PBEsol predicts that MgCu2SiSe4 (Pmn21) (-1% uniaxial deformation along [010]) has a volume of 22 Å³/atom. In experiments on unstrained MgCu2SiSe4 (Pmn21), the volume is 21.98 Å³/atom (293 K, diffraction). PET-OMat-S (machine-learned potential) gives Sn3Cd4S3Se4 (R3m) a volume of 24 Å³/atom. AM05 predicts that W2N (P42/mnm) has a volume of 12 Å³/atom. rVV10 predicts that C10H8 (P21/c) (at p = 1 GPa) has a volume of 9 Å³/atom. Experiment gives C10H8 (P21/c) at ambient pressure a volume of 9.51 Å³/atom (293 K, diffraction). HSE06 gives PbSnO3 (Fd-3m) a volume of 15 Å³/atom. As measured, it has a volume of 15.39 Å³/atom (diffraction). PBEsol gives BaIrIn2 (Cmcm) ((001) plane strained biaxially by +1%) a volume of 25 Å³/atom. Experimentally, unstrained BaIrIn2 (Cmcm) has a volume of 25.71 Å³/atom (diffraction). r²SCAN predicts that K2LiAg3V2O8 (P-4) ((001) plane strained biaxially by +2%) has a volume of 15 Å³/atom. vdW-DF2 predicts that Zn2LaSi2 (P4/mmm) has a volume of 20 Å³/atom. HSE06 predicts that Fe2S3 (C2/m) (remark: doubtful: the cell isn't fully relaxed) has a volume of 17 Å³/atom. optB88-vdW predicts that As2SeTe2 (R-3m) has a volume of 28 Å³/atom. PET-MAD-S 1.6 (machine-learned potential) predicts that MgLi2SiTe4 (I-42m) has a volume of 30 Å³/atom. r²SCAN+D3(BJ) gives VOBr2 (Immm) (spins ferromagnetic) a volume of 21 Å³/atom. r²SCAN gives Pb4CdS3Se2 (I4/mmm) (+1.2% uniaxial strain along [001]) a volume of 27 Å³/atom. GFN1-xTB (tight binding) predicts that Si7C (Pm) (at 7.5 GPa) has a volume of 18 Å³/atom. MACE-MPA-0 (machine-learned potential) gives TiNbN2 (R-3m) a volume of 10 Å³/atom. r²SCAN predicts that In2B3N5 (I-4m2) has a volume of 9 Å³/atom.